Simulation summary

[r²SCAN+rVV10] Mn2CoO6, sheet: maximum spin magnetic moment on a single atom = 2.680 Bohr magnetons
[HSE] ScTaCo2Bi2 (space group Pmn21), (100) surface, 6.4 Å film (remark: doubtful: it includes the strain energy of another functional's geometry): surface formation energy = 1.6 J m-2
[WC] K6ZnCdH10 (space group I-42m): m_e* = 0.60 m_e
[HSE] monoclinic YNbO4, Sn-on-Nb substitution (SnNb), 1 in every 4 substituted: ΔE_sub = 7.4 eV
[r²SCAN+rVV10] RuCo (space group R-3m), Ag-on-Ru substitution (AgRu) (next to 6 Co and 6 Ru), with 6.25% silver: electronic density of states near the Fermi level (within about 0.4 eV) = 1.012 states/eV per atom, spin polarisation in the vicinity of the Fermi level = -22.41 %, total magnetic moment per cell = 40.07 Bohr magnetons, maximum spin magnetic moment on a single atom = 2.064 Bohr magnetons
[r²SCAN] Ag4Cu (space group R-3m): volume per atom = 16 Å³ per atom
[GGA-PBEsol] ZrW2MoN2 (space group P4mm), (110) surface plane, 4.3 Å thick (remark: doubtful): electronic density of states near the Fermi level (within about 0.2 eV) = 0.889 states/eV per atom
[MACE-MPA-0 (machine-learned potential)] ZnSiO3 (space group Ibam) (remark: doubtful: the cells may differ in a second way, such as a distortion that only some of them made, so their differences needn't come from the stated change): volume per atom = 15 Å³ per atom [observed: ZnSiO3 (C2/c): volume 11.05 Å³/atom (diffraction)]
[LAK] Hf2NiAl3 (space group R-3m): electronic density of states near the Fermi level (within about 0.4 eV) = 0.681 states/eV per atom
[WC] rock-salt MgSe: computed largest E_g near the Fermi energy = 1.768 eV, computed gap between the highest occupied and lowest unoccupied levels = 1.768 eV [observed: MgSe (zincblende, F-43m): band gap 4.0 eV]
[r²SCAN+SOC] Zr2V3W (space group R-3m), neutral V-on-W antisite, 24-atom cell: electronic density of states near the Fermi level (within about 0.4 eV) = 1.519 states/eV per atom
[GGA-PBEsol] CrIr3 (space group Pm-3m), Ni-on-Ir substitution (NiIr), with 4.17% nickel: unit-cell edge length a = 3.768 Å, mean distance between the dopant and its 12 nearest neighbours = 2.649 Å, per-atom volume change ΔV/V_0 = -0.660 %